Simulation summary

## β-cristobalite SiO2 (I-42d), at 4 GPa
rigid-ion Morse (force field) results
mean atomic volume: 13.4 A^3/atom
expt.: SiO2 (P3221) at ambient pressure: volume 12.55 Å³/atom (diffraction)

## cubic barium fluoride, at 12 GPa
PBEsol+D3 results
mean atomic volume: 16.7 A^3/atom
expt.: BaF2 (Fm-3m) at ambient pressure: volume 19.86 Å³/atom (diffraction)